Calculated properties

When BiMn2VO7 (Cm) is calculated with DFT-PBE, the max. atomic spin moment m_s is 3.597 μB.

When LiMn4O8 (R-3m) is calculated with DFT-PBEsol, the max. atomic spin moment m_s is 2.620 μB.

We ran DFT-PBEsol on HfMoZrNbO8 (P2) (remark: doubtful) and found that its max. atomic spin moment m_s is 2.104 μB.

When Ca3FeCoO6 (R-3c) is calculated with PBE+U, the max. atomic spin moment m_s is 4.230 μB.

We ran DFT-r2SCAN on NaRh3Cr2O8 (R3m) and found that its max. atomic spin moment m_s is 3.400 μB.

We ran optB88-vdW on TiReS4 (P-3m1) and found that its max. atomic spin moment m_s is 0.002 μB.

When HfNbTi2O8 (Cmm2) is calculated with MS2, the max. atomic spin moment m_s is 0.404 μB.

When Ti2Mn3Si (P6_3/mmc) is calculated with DFT-PBE, the max. atomic spin moment m_s is 0.010 μB.

When Sr2MgReO6 (Fm-3m) is calculated with DFT-PBE (remark: doubtful), the max. atomic spin moment m_s is 0.418 μB.

We ran DFT-PBE on Li2CoCl4 (Cmmm) (+1% uniaxial strain parallel to [010]) and found that its max. atomic spin moment m_s is 2.447 μB. In experiments on unstrained Li2CoCl4 (Cmmm), the ordered moment is 2.1 μB (for Co, 1.5 K, zero-field neutron powder diffraction).

When GdLa2Cd2As6 (C2/m) is calculated with PBE+U, the max. atomic spin moment m_s is 6.900 μB.

We ran DFT-r2SCAN on SrMn2VO6 (C2/m) and found that its max. atomic spin moment m_s is 3.900 μB.

When CsNiI3 (P6_3/mmc) is calculated with DFT-r2SCAN, the max. atomic spin moment m_s is 1.413 μB.

We ran DFT-HSE06 on Pb2FeTaO6 (P4/mmm) (constrained to the Ba2FeTaO6 lattice) and found that its max. atomic spin moment m_s is 4.263 μB. In the lab, unstrained Pb2FeTaO6 (alloy, R3m) shows an ordered moment of 3.08 μB (for Fe, 10 K, neutron powder diffraction).

We ran DFT-HSE06 on ZnMnTe2 (Cm) (on the lattice of CdMnTe2) and found that its max. atomic spin moment m_s is 4.464 μB.

When Sb2CoAlO6 (Pmm2) is calculated with DFT (LDA), the max. atomic spin moment m_s is 2.823 μB.

When PbCaFeTaO6 (F-43m) (under 12 GPa pressure) is calculated with LDA+U, the max. atomic spin moment m_s is 4.144 μB.

When Cs2RbCoF5 (P4/mbm) is calculated with PBE+U, the max. atomic spin moment m_s is 2.730 μB.

When CsVAs2Te7 (C2) is calculated with DFT-HSE06, the max. atomic spin moment m_s is 1.943 μB.

We ran mBJ on CdMnS2 (Cm) (-2.4% uniaxial strain parallel to [010]) and found that its max. atomic spin moment m_s is 4.348 μB.

We ran DFT-PBE on cubic perovskite BaIrO3 (remark: doubtful) and found that its max. atomic spin moment m_s is 0.489 μB.

We ran DFT-r2SCAN on Sr2Lu2Mn4O11 (Cmmm) and found that its max. atomic spin moment m_s is 3.710 μB.

We ran DFT-PBE on MnGaTe2I (P2/m) and found that its max. atomic spin moment m_s is 4.446 μB.

We ran PBE+U on Gd5Ni6Ga11 (Cmmm) and found that its max. atomic spin moment m_s is 6.920 μB.

We ran DFT-r2SCAN on Ca2MnSn2O7 (P-42_1m) and found that its max. atomic spin moment m_s is 4.450 μB.

We ran DFT-PBE on ilmenite-type MnGeO3 (R-3) and found that its max. atomic spin moment m_s is 4.757 μB. Experimentally, it has an ordered moment of 4.6 μB (for Mn, 4.2 K, time-of-flight neutron powder diffraction).

We ran DFT-r2SCAN on Rb2MgCoF6 (P4/mmm) and found that its max. atomic spin moment m_s is 2.730 μB.

When MnSe (R-3m) is calculated with SCAN, the max. atomic spin moment m_s is 4.344 μB.

When Na3Cr3GeO8 (P2/m) (+2% uniaxial strain parallel to [010]) is calculated with PW91, the max. atomic spin moment m_s is 2.670 μB.

We ran PBE+U on Bi2FeAlO6 (R3) (+2% (0001) biaxial strain, out-of-plane dimension fixed) (remark: not the ground state) and found that its max. atomic spin moment m_s is 4.129 μB.

We ran DFT-r2SCAN on K2LiFeO3 (Cmme) and found that its max. atomic spin moment m_s is 3.830 μB.

We ran DFT-PBE on ilmenite CoTiO3 (biaxial ε_∥ = +3%, (10-10) plane) and found that its max. atomic spin moment m_s is 2.458 μB, its elastic strain energy is 14.59 meV/atom and its avg. in-plane stress (+ = tension) is 7.377 GPa. Experiment gives CoTiO3 (R-3) an ordered moment of 3.08 μB (for Co, at 1.5 K, by neutron diffraction, on a powder).